Simulation summary

With LDA, we obtain for Cd₆S₃Se₂Te [P31m] (-1.5% axial strain in the [11̄00] direction) a mean atomic volume of 26.7 Å³/atom.
Experimentally, unstrained ZnS (4-layer polytype, P63mc) has a volume of 19.81 Å³/atom (diffraction). With Stillinger-Weber (force field), we obtain for 4H-ZnS (biaxially strained by +0.8% in the (101̄0) plane) a mean atomic volume of 19.9 Å³/atom.
Calculations on Co₃Ni₃Cu₂ [Pmm2] (biaxially strained by +1% in the (100) plane) with PET-OMat-S (machine-learned potential) yield a mean atomic volume of 11.2 Å³/atom.
With r2SCAN, we obtain for HfCo₃P₂ [P6/mmm] (remark: doubtful) a mean atomic volume of 12.3 Å³/atom.
Calculations on YRe₂SiC [Cmcm] (biaxially strained by +1% in the (001) plane) with SevenNet-0 (machine-learned potential) yield a mean atomic volume of 15.9 Å³/atom.
Calculations on Cd₅MgS₆ [Cm] with PET-OMat-S (machine-learned potential) yield a mean atomic volume of 25.6 Å³/atom.
In experiments on InN (P63mc), the volume is 15.39 Å³/atom (diffraction). With SevenNet-0 (machine-learned potential), we obtain for rock-salt InN a mean atomic volume of 13.1 Å³/atom.
Calculations on filled skutterudite LaFe₄Sb₁₂ (biaxially strained by +0.75% in the (111) plane) with MACE-MPA-0 (machine-learned potential) yield a mean atomic volume of 22.6 Å³/atom.
Calculations on PtNiSi2 [Pmn21] (at 9 GPa) with PBEsol yield a mean atomic volume of 12.8 Å³/atom.
Calculations on WCO₄ [F4̄3m] (at 1.5 gigapascals) with PBEsol yield a mean atomic volume of 17.5 Å³/atom.
Experiment gives AuBr (I41/amd) at ambient pressure a volume of 27.85 Å³/atom (diffraction). With PBE, we obtain for AuBr [I4₁/amd] (at 4 gigapascals) a mean atomic volume of 26.0 Å³/atom.
With PBE, we obtain for LiFeF₄ [Cmmm] (remark: not the ground state) a mean atomic volume of 11.4 Å³/atom.